{"compound": "Al2NP", "space_group": "R3m", "system": "-2.25% strain along [0001], no Poisson relaxation", "method": "DFT (PBE)", "theoretical band gap [eV]": 0.00}
{"compound": "TaSnS4", "system": "isolated sheet, strained +2.4% along both in-plane axes", "method": "DFT-LDA", "theoretical band gap [eV]": 0.00}
{"compound": "alpha-Si3N4", "system": "(0001) in-plane biaxial strain of +1%", "method": "DFT (PBEsol)", "theoretical band gap [eV]": 4.35, "observed": "unstrained Si3N4 (P31c): optical gap 5.6 eV (powder, diffuse reflectance edge)"}
{"compound": "MoWS2Se2", "space_group": "P-6m2", "method": "PBE0@PBE", "theoretical band gap [eV]": 1.92, "observed": "MoWS2Se2 (alloy, P63/mmc): optical gap 1.74 eV (nanostructure, UV-Vis absorbance)"}
{"compound": "La2Si2O7", "space_group": "Fd-3m", "system": "-1.6% uniaxial strain along [001]", "method": "HSE06 hybrid DFT", "theoretical band gap [eV]": 5.50}
{"compound": "Li2Al2SiGe3O12", "space_group": "P1", "system": "+0.8% uniaxial deformation along [100]", "method": "DFT (PBE)", "theoretical band gap [eV]": 3.59}
{"compound": "Cu3TaAs2I2", "space_group": "Cmm2", "system": "(010) in-plane biaxial strain of +0.75%", "method": "DFT (PBEsol)", "theoretical band gap [eV]": 0.39}
{"compound": "LaAs", "space_group": "F-43m", "method": "RPBE", "theoretical band gap [eV]": 1.58}
{"compound": "CuAl3", "space_group": "R-3m", "method": "rSCAN", "theoretical band gap [eV]": 0.00}
{"compound": "TiMoAl6", "space_group": "P4/mmm", "system": "+2% uniaxial deformation along [001]", "method": "r2SCAN meta-GGA", "theoretical band gap [eV]": 0.00}
{"compound": "MgO", "space_group": "Fm-3m", "system": "at 4.5 GPa", "method": "PBE0@PBE", "theoretical band gap [eV]": 7.59, "observed": "MgO (Fm-3m) at ambient pressure: band gap 8.0 eV (probably optical gap)"}
{"compound": "LiCdPO4", "space_group": "Pnma", "system": "-2.25% uniaxial deformation along [100]", "method": "HSE06@PBE", "theoretical band gap [eV]": 5.18}
{"compound": "ZrSiC2", "space_group": "P63mc", "system": "(0001) in-plane biaxial strain of -2.4%", "method": "DFT (PBE)", "theoretical band gap [eV]": 0.75}
{"compound": "GeSi3O8", "space_group": "Cmmm", "system": "under biaxial strain of +1% in the (001) plane, other dimensions fixed", "method": "HSE06@PBE", "theoretical band gap [eV]": 5.68}
{"compound": "Ga4PSb3", "space_group": "P-4m2", "system": "in the In4PSb3 lattice", "method": "HSE03", "theoretical band gap [eV]": 0.00}
{"compound": "Al2B3N5", "space_group": "Cm", "system": "-3% biaxial strain in the (001) plane", "method": "PW91", "theoretical band gap [eV]": 2.33}
{"compound": "Mg4CdZnO6", "space_group": "P-3m1", "method": "DFT (PBEsol)", "theoretical band gap [eV]": 2.19}
{"compound": "GaTe", "system": "isolated sheet, strained -1% along both in-plane axes", "method": "DFT-LDA", "theoretical band gap [eV]": 1.46}
{"compound": "argutite (GeO2)", "method": "HSE06@PBE", "theoretical band gap [eV]": 3.17, "observed": "band gap 4.68 eV (rutile)"}
{"compound": "In4Al2P3Sb3", "space_group": "Cm", "method": "PBE+D3", "theoretical band gap [eV]": 0.18}
{"compound": "MoSeTe", "system": "isolated sheet", "method": "DFT (PBEsol)", "theoretical band gap [eV]": 1.41}
{"compound": "NaCl-type HoSb", "system": "in the HoBi lattice", "method": "DFT (PBEsol)", "theoretical band gap [eV]": 0.00}
{"compound": "TiSiO4", "space_group": "F-43m", "system": "at 1.5 GPa", "method": "DFT (PBE)", "theoretical band gap [eV]": 3.98}
{"compound": "L10 PtMn", "system": "+3% shear deformation between [100] and [001]", "method": "DFT (PBE)", "theoretical band gap [eV]": 0.00, "observed": "unstrained PtMn (P4/mmm): band gap 0 eV (metallic, no gap)"}
{"compound": "LaLuO3", "space_group": "Pnma", "system": "+1.5% uniaxial deformation along [010]", "method": "PBE+D3", "theoretical band gap [eV]": 4.60, "observed": "unstrained LaLuO3 (perovskite, Pnma): optical gap 5.6 eV"}
{"compound": "wurtzite ZnO", "space_group": "P63mc", "method": "GW (G0W0@PBE)", "theoretical band gap [eV]": 1.96, "observed": "band gap 3.37 eV (wurtzite, bulk)"}
{"compound": "monoclinic InVO4", "space_group": "C2/m", "method": "TPSS", "theoretical band gap [eV]": 3.04}
{"compound": "ScInAlN3", "space_group": "P3m1", "method": "PBE0", "theoretical band gap [eV]": 3.61}
{"compound": "Sb3N5", "space_group": "Cmcm", "system": "+1.2% uniaxial strain along [001]", "method": "AM05", "remark": "doubtful: the gap is so narrow that the bands may be crossed or inverted", "theoretical band gap [eV]": 0.06}
{"compound": "LaZnSb2", "space_group": "P4/nmm", "method": "r2SCAN meta-GGA", "theoretical band gap [eV]": 0.00}
{"compound": "Ag2S", "space_group": "Cmcm", "system": "started as Cmcm", "method": "TPSS", "remark": "doubtful: the k-points may have missed a band edge, or a crossing of bands", "theoretical band gap [eV]": 1.29, "observed": "Ag2S (P21/c): band gap 1.1 eV (approximate value)"}
{"compound": "CdZnTe2", "space_group": "P3m1", "method": "PW91", "theoretical band gap [eV]": 0.65}